Relaxed structures from a DFT study of Re on Bi's site in Bi2Se3 (R-3m)

They can include metastable forms and reference structures, such as a clean host or a free molecule. Learned potentials proposed many of the starting structures, and made any amorphous part.

A periodic cell (Bi19ReSe30, charge +1, net moment 3 μB), relaxed in DD-RSH-CAM:
50
Lattice="-10.3616 3.5894 0 -4.1447 -4.7858 -9.76 -6.217 -5.9823 9.76" pbc="T T T"
Bi -12.409 -2.39 -7.802
Bi -8.284 -2.413 -7.817
Se -14.511 -3.576 -6.295
Se -10.345 -3.617 -6.286
Se -6.232 -3.615 -6.283
Se -12.407 0.036 -6.274
Se -16.6 -4.798 -3.458
Se -14.505 -1.217 -3.463
Se -12.465 -4.791 -3.436
Se -8.29 -4.796 -3.436
Se -10.324 -1.232 -3.429
Se -6.223 -1.191 -3.441
Bi -18.667 -5.959 -1.897
Bi -14.531 -6.007 -1.939
Bi -10.371 -5.99 -1.886
Bi -6.231 -5.99 -1.931
Bi -12.451 -2.41 -1.912
Bi -8.316 -2.383 -1.924
Bi -4.146 -2.383 -1.941
Bi -10.342 1.235 -1.92
Se -16.589 -7.163 0.021
Se -12.441 -7.164 0.018
Se -8.303 -7.199 0.004
Se -10.339 -3.588 0.017
Se -8.299 -0.009 0.027
Se -4.165 -0.003 -0.004
Se -0.025 -0.004 0.013
Se -5.986 -3.718 0.156
Se -14.494 -3.332 0.169
Se -12.659 -0.12 0.158
Re -14.503 -1.194 1.654
Bi -16.549 -4.772 1.934
Bi -12.45 -4.77 1.928
Bi -8.265 -4.771 1.924
Bi -10.396 -1.191 1.922
Bi -6.215 -1.239 1.913
Bi -2.068 -1.234 1.918
Bi -10.362 -8.367 1.968
Se -5.905 -5.804 3.19
Se -4.146 -2.741 3.184
Se -12.739 -2.216 3.193
Se -14.492 -5.97 3.471
Se -10.342 -5.943 3.484
Se -8.315 -2.392 3.457
Se -8.27 -7.178 6.306
Se -14.565 -3.628 6.318
Se -6.234 -3.591 6.322
Se -10.401 -3.543 6.314
Bi -12.453 -4.791 7.888
Bi -8.287 -4.771 7.868

A periodic cell (Bi19ReSe30, net moment 2 μB), relaxed in DD-RSH-CAM:
50
Lattice="-10.3616 3.5894 0 -4.1447 -4.7858 -9.76 -6.217 -5.9823 9.76" pbc="T T T"
Bi -12.415 -2.39 -7.812
Bi -8.292 -2.397 -7.818
Se -14.51 -3.579 -6.301
Se -10.349 -3.61 -6.289
Se -6.245 -3.597 -6.272
Se -12.413 0.042 -6.268
Se -16.584 -4.801 -3.451
Se -14.511 -1.219 -3.45
Se -12.467 -4.799 -3.42
Se -8.298 -4.802 -3.431
Se -10.295 -1.214 -3.426
Se -6.215 -1.208 -3.434
Bi -18.681 -5.975 -1.891
Bi -14.531 -6.006 -1.938
Bi -10.376 -5.99 -1.887
Bi -6.229 -5.996 -1.917
Bi -12.457 -2.404 -1.887
Bi -8.303 -2.38 -1.919
Bi -4.145 -2.389 -1.931
Bi -10.338 1.219 -1.917
Se -10.359 -10.757 -0.002
Se -16.59 -7.193 0.005
Se -12.438 -7.175 0.02
Se -8.307 -7.2 -0.002
Se -10.345 -3.588 0.006
Se -8.299 -0.009 0.019
Se -4.17 -0.004 -0.006
Se -5.992 -3.715 0.147
Se -14.489 -3.332 0.152
Se -12.653 -0.114 0.168
Re -14.509 -1.193 1.651
Bi -16.562 -4.759 1.938
Bi -8.246 -4.783 1.936
Bi -12.462 -4.746 1.911
Bi -6.201 -1.251 1.924
Bi -10.416 -1.193 1.906
Bi -2.084 -1.231 1.927
Bi -10.372 -8.364 1.97
Se -5.902 -5.81 3.174
Se -4.133 -2.73 3.168
Se -12.741 -2.213 3.192
Se -14.495 -5.956 3.468
Se -10.345 -5.941 3.475
Se -8.311 -2.401 3.453
Se -8.268 -7.182 6.309
Se -14.565 -3.624 6.312
Se -10.392 -3.55 6.317
Se -6.237 -3.6 6.316
Bi -12.449 -4.777 7.89
Bi -8.281 -4.779 7.871

A periodic cell (Bi19ReSe30, charge -2), relaxed in DD-RSH-CAM with forces of up to 0.21 eV/Å left:
50
Lattice="-10.3616 3.5894 0 -4.1447 -4.7858 -9.76 -6.217 -5.9823 9.76" pbc="T T T"
Se -4.141 -4.782 -9.753
Bi -12.42 -2.408 -7.841
Bi -8.287 -2.385 -7.844
Se -14.529 -3.589 -6.333
Se -10.35 -3.607 -6.305
Se -6.24 -3.617 -6.313
Se -12.392 0.035 -6.328
Se -16.568 -4.834 -3.411
Se -12.461 -4.789 -3.405
Se -8.323 -4.791 -3.413
Se -14.535 -1.209 -3.423
Se -10.315 -1.216 -3.405
Se -6.246 -1.223 -3.408
Bi -18.685 -5.98 -1.886
Bi -14.526 -6.002 -1.929
Bi -10.372 -5.973 -1.892
Bi -6.204 -5.967 -1.875
Bi -12.444 -2.397 -1.852
Bi -8.3 -2.373 -1.895
Bi -4.155 -2.402 -1.9
Bi -10.346 1.218 -1.912
Se -16.58 -7.189 0.01
Se -12.432 -7.217 0.014
Se -8.319 -7.196 -0.012
Se -10.384 -3.59 -0.028
Se -8.287 0.011 -0.037
Se -4.178 -0.003 -0.011
Se -6.013 -3.722 0.13
Se -14.485 -3.313 0.148
Se -12.664 -0.136 0.184
Re -14.519 -1.187 1.692
Bi -10.362 -8.358 1.935
Bi -16.544 -4.725 1.911
Bi -12.432 -4.724 1.938
Bi -6.187 -1.26 1.939
Bi -10.416 -1.234 1.914
Bi -2.101 -1.238 1.904
Bi -8.221 -4.801 1.96
Se -4.138 -2.75 3.142
Se -12.774 -2.167 3.145
Se -5.854 -5.772 3.174
Se -14.505 -5.937 3.453
Se -10.337 -5.94 3.493
Se -8.297 -2.427 3.464
Se -8.261 -7.205 6.33
Se -14.569 -3.621 6.309
Se -6.217 -3.604 6.319
Se -10.358 -3.54 6.333
Bi -12.487 -4.786 7.901
Bi -8.291 -4.761 7.869

A periodic cell (Bi19ReSe30, charge -2, net moment 2 μB), relaxed in DD-RSH-CAM:
50
Lattice="-10.3616 3.5894 0 -4.1447 -4.7858 -9.76 -6.217 -5.9823 9.76" pbc="T T T"
Se -4.175 -4.785 -9.734
Bi -12.414 -2.401 -7.823
Bi -8.277 -2.4 -7.834
Se -14.532 -3.595 -6.341
Se -10.344 -3.615 -6.315
Se -6.229 -3.625 -6.322
Se -12.383 0.035 -6.335
Se -16.599 -4.827 -3.393
Se -12.452 -4.81 -3.4
Se -8.288 -4.816 -3.408
Se -14.503 -1.211 -3.413
Se -10.278 -1.219 -3.399
Se -6.203 -1.175 -3.414
Bi -18.688 -5.981 -1.861
Bi -14.536 -5.989 -1.888
Bi -10.371 -5.991 -1.878
Bi -6.226 -5.988 -1.887
Bi -12.435 -2.406 -1.904
Bi -8.275 -2.388 -1.914
Bi -4.14 -2.384 -1.908
Bi -10.359 1.217 -1.879
Se -16.587 -7.168 0.029
Se -12.428 -7.187 0.019
Se -8.297 -7.194 0.001
Se -10.329 -3.594 -0.013
Se -8.323 -0.011 -0.005
Se -4.183 0.001 0.004
Se -6.012 -3.709 0.127
Se -14.456 -3.338 0.119
Se -12.652 -0.125 0.121
Re -14.508 -1.184 1.633
Bi -10.353 -8.364 1.946
Bi -8.246 -4.771 1.907
Bi -16.518 -4.737 1.917
Bi -12.424 -4.747 1.903
Bi -2.103 -1.255 1.916
Bi -10.422 -1.211 1.897
Bi -6.225 -1.244 1.916
Se -4.192 -2.732 3.145
Se -12.75 -2.205 3.146
Se -5.908 -5.774 3.164
Se -14.478 -5.946 3.437
Se -8.346 -2.397 3.429
Se -10.322 -5.927 3.454
Se -8.28 -7.184 6.338
Se -14.588 -3.63 6.35
Se -6.233 -3.608 6.351
Se -10.404 -3.534 6.379
Bi -12.475 -4.785 7.927
Bi -8.299 -4.767 7.89
